Simulation summary

Formula	Symmetry	Theory	Remark	Result	observed
ThU$_{3}$N$_{4}$	P4/mmm, tetragonal	DFT-r2SCAN	-	largest atomic moment 1.61 μB; magnetisation 0.00 T; size of the spin polarisation at Fermi level 0.0 %; lead of parallel spins over the best other order -6 meV per magnetic atom	-
W$_{3}$FeB$_{4}$	Pmm2, orthorhombic	DFT-r2SCAN	-	largest atomic moment 2.42 μB; magnetisation 0.00 T; size of the spin polarisation at Fermi level 0.0 %; lead of parallel spins over the best other order -16 meV per magnetic atom	-
ordered MnAs$_{0.5}$P$_{0.5}$	Pmmn, orthorhombic	DFT-r2SCAN	-	largest atomic moment 3.42 μB; magnetisation 0.00 T; size of the spin polarisation at Fermi level 0.0 %; lead of parallel spins over the best other order -11 meV per magnetic atom	-
SrTi$_{2}$O$_{4}$	Cmcm, orthorhombic	r2SCAN+U	-	largest atomic moment 0.65 μB; magnetisation 0.00 T; lead of parallel spins over the best other order -93 meV per magnetic atom	-
MnZrO3	R3c	r2SCAN+U+rVV10	-	largest atomic moment 4.15 μB; magnetisation 0.00 T; lead of parallel spins over the best other order -29 meV per magnetic atom	-
Cu$_{2}$Co$_{9}$O$_{11}$	C2/m, monoclinic	r2SCAN+U	-	largest atomic moment 2.58 μB; magnetisation 0.00 T; lead of parallel spins over the best other order -56.2 meV per magnetic atom	-
UAs2	P4/nmm	DFT-r2SCAN	-	largest atomic moment 1.81 μB; magnetisation 0.00 T; size of the spin polarisation at Fermi level 0.0 %	ordered moment = 1.61 μB (for U, give or take 0.11, by neutron diffraction)
NpZrCN	P4/nmm, tetragonal	DFT-r2SCAN	-	largest atomic moment 2.87 μB; magnetisation 0.00 T; size of the spin polarisation at Fermi level 0.0 %; lead of parallel spins over the best other order -5 meV per magnetic atom	-
cobalt dichloride (CoCl$_{2}$)	P4$_{2}$/nmc, tetragonal	r2SCAN+U	-	largest atomic moment 2.58 μB; magnetisation 0.00 T; lead of parallel spins over the best other order -25 meV per magnetic atom	CoCl2 (rhombohedral, R-3m): ordered moment = 3.1 μB (for Co, neutron diffraction)
LiFeN	Pmma, orthorhombic	DFT-r2SCAN	-	largest atomic moment 2.32 μB; magnetisation 0.00 T; size of the spin polarisation at Fermi level 0.0 %	-
Cs$_{2}$CrBr$_{4}$	I4/mmm, tetragonal	r2SCAN+U	the magnetic order is undecided	largest atomic moment 3.55 μB; magnetisation 0.15 T; lead of parallel spins over the best other order 0.0 meV per magnetic atom	-
BaMgCo$_{2}$O$_{6}$	P-1, triclinic	DFT-r2SCAN	-	largest atomic moment 0.78 μB; magnetisation 0.00 T; lead of parallel spins over the best other order -8 meV per magnetic atom	-